Compound; Space group; Case; Functional; Remark; Result; measured
CsKCl2; Cmcm; on the lattice of CsAgCl2; SCAN; -; me* 0.78 m₀; -
trigonal CrMo2N6Ta3; P3m1; under biaxial strain of +1% in the (0001) plane; MACE-MPA-0 (machine-learned potential); -; atomic volume 10.4 A^3/atom; -
tetragonal GeSi7W3Zr; I4mm; -; PBEsol; -; near-Fermi-level density of states (DOS, window half-width ≈ 0.4 eV) 0.270 states/eV per atom; -
GeS6Sn2; -; free-standing 2D crystal, keeping the Sn2GeSe6 lattice; HSE06; -; calculated energy gap 2.23 eV; -
AlTaO4; C2/c; at 3 GPa; HSE06@PBE; -; calculated energy gap 5.29 eV; -
tetragonal Mg2N4SiSn; I-4; under biaxial strain of +1.5% in the (001) plane; GLLB-SC; -; calculated energy gap 3.89 eV; -
BiSbS4; P-6m2; -; LDA; -; near-Fermi-level density of states (DOS, window half-width ≈ 0.2 eV) 0.635 states/eV per atom; -
monoclinic PdPtSi2; Cc; -; PET-MAD-S 1.6 (machine-learned potential); -; "polycrystalline transverse sound velocity 2.676 km/s; θD^el 362.0 K"; -
tetragonal N2ScY; P4/mmm; -; PBE0; -; calculated minimum vertical band gap 1.708 eV; -
epsilon-Ag3Sn; Pmmn; under biaxial strain of +3% in the (010) plane; PBEsol; -; atomic volume 18.8 A^3/atom; unstrained Ag3Sn (Pmmn): volume = 18.49 Å³/atom (diffraction)
trigonal AlAs2In; P3m1; -; PBEsol; -; "ρ_calc 5.140 g/cm³; mean nearest-neighbor separation 2.531 Å; unit cell dimension a 4.026 Å; c 20.14 Å; average distance from the As site to its first coordination shell 2.613 Å"; -
cubic GaPt2Re; Fm-3m; -; PBEsol; -; atomic volume 15.0 A^3/atom; -
orthorhombic SSeSn2; Pmn21; (010) biaxial strain, ε∥ = +3%, ε⊥ = 0; rev-vdW-DF2; -; me* 0.22 m₀; -
orthorhombic Mn2Na3O6Ta; Fddd; -; PBE+U; -; atomic volume 11.9 A^3/atom; -
CrNbO4; I-4m2; -; PBEsol; -; net magnetic moment μ 0.49 μB per atom; -
Co2Ni3Si10; R-3m; -1.6% biaxial strain in the (0001) plane; PBEsol; -; atomic volume 12.5 A^3/atom; -
cubic O3SnSr; Pm-3m; -; PBE; -; atomic volume 14.2 A^3/atom; O3SnSr (Pnma): volume = 13.13 Å³/atom (diffraction)
monoclinic GeO6SiW; P2; (001) biaxial strain, ε∥ = +2%, ε⊥ = 0; PET-MAD-S 1.6 (machine-learned potential); -; "E_strain 7.905 meV/atom; direction-averaged in-plane stress σip (positive for tension) 3.899 GPa"; -
SnSi2O6; C2; -; PBEsol; -; "G_Hill 22.23 GPa; E_VRH 53.12 GPa; Voigt-Reuss-Hill Poisson ratio ν_VRH 0.195; aggregate compressional wave velocity VP 4.070 km/s; polycrystalline transverse sound velocity 2.506 km/s"; -
rhombohedral C2CrHf; R-3m; -; PBE; doubtful; calculated energy gap 0.00 eV; -
rhombohedral Bi; -; +4.5% shear, axes [0001] and [11-20]; PBEsol; doubtful: the average over energy may be far from the value at the Fermi level itself, and can even change the other way; near-Fermi-level density of states (DOS, window half-width ≈ 0.2 eV) 0.095 states/eV per atom; -
tetragonal Ag3Li; I4/mmm; under biaxial strain of +1.5% in the (001) plane; PBEsol; -; atomic volume 16.2 A^3/atom; -
tetragonal BaMnSb2; I4/mmm; -; r2SCAN; -; atomic volume 31.0 A^3/atom; volume = 31.22 Å³/atom (diffraction)
orthorhombic HfO8Ti2W; Pmm2; under biaxial strain of +1.5% in the (001) plane; LDA+U; -; near-Fermi-level density of states (DOS, window half-width ≈ 0.4 eV) 0.140 states/eV per atom; -